Computed values

We ran B3LYP on trigonal Cd₂Mg₆S₅Te₃ in P3m1 (+1% biaxial strain in the (0001) plane) and found that its calculated smallest direct gap is 1.800 eV. When Sr4In3AuN4 in I4mm (+1.5% biaxial strain in the (001) plane, other dimensions held) is calculated with PBEsol, the calculated band gap is 0.00 eV. When In3AlN3P in P3m1 is calculated with r2SCAN, the formation energy is -0.29 eV/atom. We ran optB86b-vdW on orthorhombic LiAg₄ in Immm and found that its calculated band gap is 0.00 eV. When rhombohedral NaRhCl₆ in R-3 is calculated with r2SCAN, the formation energy is -0.84 eV/atom. When Ba2BiTaO6 in C2/m (+1.5% uniaxial strain along [001]) is calculated with PBEsol, the median energy of the optical transitions is 6.250 eV, the energy relative to the unstrained cell is 1.717 meV/atom and the uniaxial stress, positive in tension is 2.495 GPa. When Nb2SiC in P63/mmc is calculated with r2SCAN, the density is 6.745 g/cm³, the mean distance to the nearest neighbour is 2.324 Å, the lattice constant a is 3.227 Å, the lattice constant c is 12.33 Å and the mean distance from the Si site to its 12 nearest neighbours is 2.939 Å. When α-oxygen in C2/m (at 1.5 GPa) is calculated with mBJ (remark: doubtful), the hole mass (harmonic mean over directions) is 7.135 m_e. We ran PET-OMat-S (machine-learned potential) on monoclinic HfTaNb₂O₈ in C2/m and found that its bulk modulus is 206 GPa. We ran HSE06 on Y3Ag2Al7 in R-3m and found that its density of states within about 0.4 eV of the Fermi level is 0.293 states/eV per atom. When KLaHfTiO6 in F-43m is calculated with r2SCANh, the calculated smallest direct gap is 3.712 eV. When hexagonal Mn₅Si₃ in P6₃/mcm is calculated with PBEsol, the volume is 10.9 Å³/atom. Experiment gives Mn5Si3 (P63/mcm) a volume of 12.44 Å³/atom (diffraction).